Within r2SCAN, ZnMnS2 in P-4m2 is found to have an atomic volume of 20.4 A^3/atom. Measurements on LiSiBO4 (I-4) find a volume of 9.29 Å³/atom (diffraction). Within r2SCAN, LiSiBO4 in Pc is found to have an atomic volume of 9.4 A^3/atom. Experimentally, Ba2CuO2Cl (R-3m) has a volume of 24.99 Å³/atom (diffraction). Within r²SCAN+rVV10, Ba2CuO2Cl in P-3m1 is found to have an atomic volume of 24.6 A^3/atom. LiV2F7 in C2/c was studied in r²SCAN+U, where its atomic volume equals 11.2 A^3/atom. Within r2SCAN, NbSbO4F2 in I2_12_12_1 is found to have an atomic volume of 18.1 A^3/atom. SrLaMgReO6 in P2_1 was studied in r2SCAN, where its atomic volume equals 12.4 A^3/atom. Within r²SCAN+rVV10, RbScF4 in P4/mbm is found to have an atomic volume of 16.5 A^3/atom. CaAl2Si2-type BaMg2As2 in P-3m1 was studied in r2SCAN, where its atomic volume equals 27.0 A^3/atom. BeZr2O2N2 in P21212 was studied in r2SCAN, where its atomic volume equals 11.9 A^3/atom. Within rev-vdW-DF2, hexagonal GST-147 is found to have an atomic volume of 31.7 A^3/atom. Within r2SCAN, NaAlO2 in P3121 is found to have an atomic volume of 12.1 A^3/atom. Experiment gives BaLu2S4 (Pnma) a volume of 24.44 Å³/atom (293 K, diffraction). Within r²SCAN+rVV10, BaLu2S4 in Amm2 is found to have an atomic volume of 26.8 A^3/atom. Within r2SCAN, V2Mo in Fmmm is found to have an atomic volume of 14.0 A^3/atom. Within r2SCAN, KCrH3 in P6_3/mmc is found to have an atomic volume of 14.9 A^3/atom. Within r²SCAN+D4, Si3H7O2(OH) in P1 is found to have an atomic volume of 12.0 A^3/atom. PtAl2Br8 in C2/m was studied in r²SCAN+rVV10, where its atomic volume equals 31.3 A^3/atom.